Computed values

Formula, Space group, Case, Theory, Remark, Result, experimental value
Ni, -, -, PBE, -, volume 11.0 A^3/atom, "volume = 10.94 Å³/atom (293 K, diffraction)"
rhombohedral perovskite CsGeBr3, -, "bismuth replacing germanium (Bi_Ge), sublattice concentration 1/7", LDA, doubtful: it includes the strain energy of another functional's geometry, ΔE_sub 0.73 eV, -
monoclinic SbGaSe2Te, C2/m, -, r2SCAN+D3(BJ), -, volume 26.2 A^3/atom, -
trigonal Be2YNbSi2(11-20) slab, P-3m1, 7.5 Å thick, PBE, -, calculated E_g 0.00 eV, -